Calculated properties

1. KLiH2O2 (P-4m2): GW (G0W0@PBE) calculated band-gap energy 6.01 eV
2. T1-phase NaNbO3 (Cmcm), -3% biaxial strain in the (001) plane: HSE06@PBE calculated band-gap energy 3.65 eV [expt.: NaNbO3 (Pbcm): optical gap 3.5 eV (at an unstated temperature, by electron energy-loss spectroscopy, on a polycrystal)]
3. In<sub>4</sub>P<sub>2</sub>AsSb (#115), (001)-plane biaxial strain: -0.75%: PBEsol calculated band-gap energy 0.00 eV
4. GeReSe<sub>4</sub> (#156), at 0.5 GPa: r²SCAN+rVV10 calculated band-gap energy 0.00 eV
5. tantala (#65): PBEsol calculated band-gap energy 2.10 eV [expt.: Ta2O5 (phase not stated): band gap 4.0 eV (approximate)]
6. In<sub>8</sub>Te<sub>2</sub>Se<sub>5</sub>S, 2D sheet, uniaxial ΔL/L<sub>0</sub> = +3% along the in-plane direction orthogonal to a shortest lattice vector: PBEsol calculated band-gap energy 1.30 eV
7. BaCaHf2O6 (I4mm): mBJ calculated band-gap energy 5.13 eV
8. h-boron nitride, at 1 GPa: rev-vdW-DF2 calculated band-gap energy 3.36 eV [expt.: BN (hexagonal (α-BN), P63/mmc) at ambient pressure: band gap 6.0 eV (approximate)]
9. NaBiSe<sub>2</sub> (#166), with the lattice vectors of AgBiSe<sub>2</sub>: HSE06@PBE calculated band-gap energy 1.53 eV
10. CaGeCS (#25): HSE06+D3(BJ) calculated band-gap energy 1.04 eV
11. ZrGeSi4N8 (Pm), +2% uniaxial strain along [001]: LDA calculated band-gap energy 2.21 eV
12. SiC (P3m1), +3% biaxial strain in the (10-10) plane: GW (G0W0@PBE) calculated band-gap energy 2.18 eV [expt.: unstrained SiC (phase not stated): band gap 2.9 eV]
13. CuGaW<sub>2</sub>O<sub>8</sub> (#3), strained +0.75% in shear between [001] and [010]: RPBE calculated band-gap energy 0.53 eV
14. Cu2MoS4, sheet: LDA calculated band-gap energy 1.23 eV
15. La<sub>2</sub>Au<sub>2</sub>GeIn (#156): PBE calculated band-gap energy 0.00 eV
16. VSnS<sub>2</sub>Se<sub>2</sub> (#156), (0001)-plane biaxial strain: +0.8%: r²SCAN+rVV10 calculated band-gap energy 0.00 eV
17. HfTiIr2Si4 (Pm), at 6 GPa: PBE calculated band-gap energy 0.00 eV
18. Ga<sub>6</sub>Se<sub>5</sub>S (#8): HSE06@PBE calculated band-gap energy 1.60 eV
19. chalcopyrite MgSiN2 (I-42d): SCAN calculated band-gap energy 4.00 eV [expt.: MgSiN2 (wurtzite-type superstructure, orthorhombic, Pna21): band gap 5.6 eV (powder, X-ray absorption and emission spectroscopy)]
20. hafnium diselenide, 2D sheet: PBE calculated band-gap energy 0.48 eV
21. CoAg2Cu (R3m), -1% uniaxial strain along [0001]: PBE calculated band-gap energy 0.00 eV
22. SiSe2 (P3121): HSE06@PBE calculated band-gap energy 2.31 eV [expt.: SiSe2 (phase not stated): band gap 2.4 eV]
23. Mo<sub>2</sub>S<sub>2</sub>SeTe (#156), +1% uniaxial strain parallel to [11-20]: HSE06 calculated band-gap energy 0.68 eV
24. corundum-type rhodium sesquioxide, (0001)-plane biaxial strain: +3%: HSE06 calculated band-gap energy 2.19 eV [expt.: unstrained Rh2O3 (Rh2O3-I, corundum, R-3c): optical gap 1.22 eV (indirect, weak transition near 830 nm, reflectance)]
25. MgBe2H6 (C222): HSE06@PBE calculated band-gap energy 6.05 eV
26. CuAl<sub>7</sub> (#47): r2SCAN calculated band-gap energy 0.00 eV
27. ordered Hf<sub>0.25</sub>Zr<sub>0.75</sub>O<sub>2</sub> (#115): revPBE calculated band-gap energy 4.03 eV
28. cadmium dolomite (MgCdC<sub>2</sub>O<sub>6</sub>), (0001)-plane biaxial strain: -1%: HSE06@PBE calculated band-gap energy 5.42 eV
29. CaMgAsI (#25), (001)-plane biaxial strain: +2%: PBE+D3(BJ) calculated band-gap energy 1.19 eV
30. SrPbTi<sub>2</sub>O<sub>6</sub> (#225), with the lattice vectors of SrCaTi<sub>2</sub>O<sub>6</sub>: r2SCAN calculated band-gap energy 2.32 eV [expt.: Pb0.5Sr0.5TiO3 (alloy): optical gap 3.55 eV (film)]
31. ZnMnSeTe (#166): LDA calculated band-gap energy 0.00 eV
32. Cd2SSe (P3m1), +2.25% biaxial strain in the (0001) plane, other dimensions held: HSE06@PBE calculated band-gap energy 1.55 eV